Simulation summary

We ran HSE06 on Rb2AgIrCl6 (rubidium silver iridium chloride) in Fm-3m, no. 225 and found that its theoretical band gap is 2.20 eV.
We ran HSE06 on YTOS (Y2Ti2O5S2) in I4/mmm, no. 139 and found that its theoretical band gap is 1.96 eV. Experiment gives it a band gap of 1.9 eV (Ruddlesden-Popper type layered perovskite, tetragonal, powder, UV-vis diffuse reflectance spectroscopy).
We ran r2SCAN on Hf3InB (hafnium indium boride) in Pm-3m, no. 221 and found that its theoretical band gap is 0.00 eV.
We ran r2SCAN+rVV10 on CaMn2P2 in P-3m1 and found that its theoretical band gap is 0.09 eV.
We ran r2SCANh on yttrium orthoaluminate perovskite and found that its theoretical band gap is 7.20 eV.
When KScO2 in I-42d is calculated with HSE06, the theoretical band gap is 5.27 eV.
We ran HSE06 on AcSiO2N in P21, no. 4 and found that its theoretical band gap is 4.68 eV.
We ran HSE06 on CsAuI4 (cesium gold iodide) in P21/c, no. 14 and found that its theoretical band gap is 1.74 eV.